Calculated properties

compound	space group	method	result	measured
rhombohedral Sr2Zn9Ga8	R-3m	DFT (r2SCAN)	net moment 0.00 μB/atom	-
tarbuttite (Zn2(PO4)(OH))	-	r2SCAN+rVV10	volume 10.6 Å³/atom	volume = 10.82 Å³/atom (diffraction)
monoclinic Hg4FeSe5	Cm	DFT (r2SCAN)	energy above competing phases 54 meV/atom; cohesive energy 2.15 eV/atom; states at Fermi level 0.05 per eV per atom	-
NaNiMn2O6	Cm	DFT-PBE	largest atomic moment 2.40 μB; magnetisation 0.47 T; lead of parallel spins over the best other order 0.0 meV per magnetic atom	-